K2CeSi6O15 (C2/c): calculated and measured properties

Volume. Calculations give 14.08 Å³/atom with DFT (r2SCAN). In the lab it is 14.03 Å³/atom (diffraction).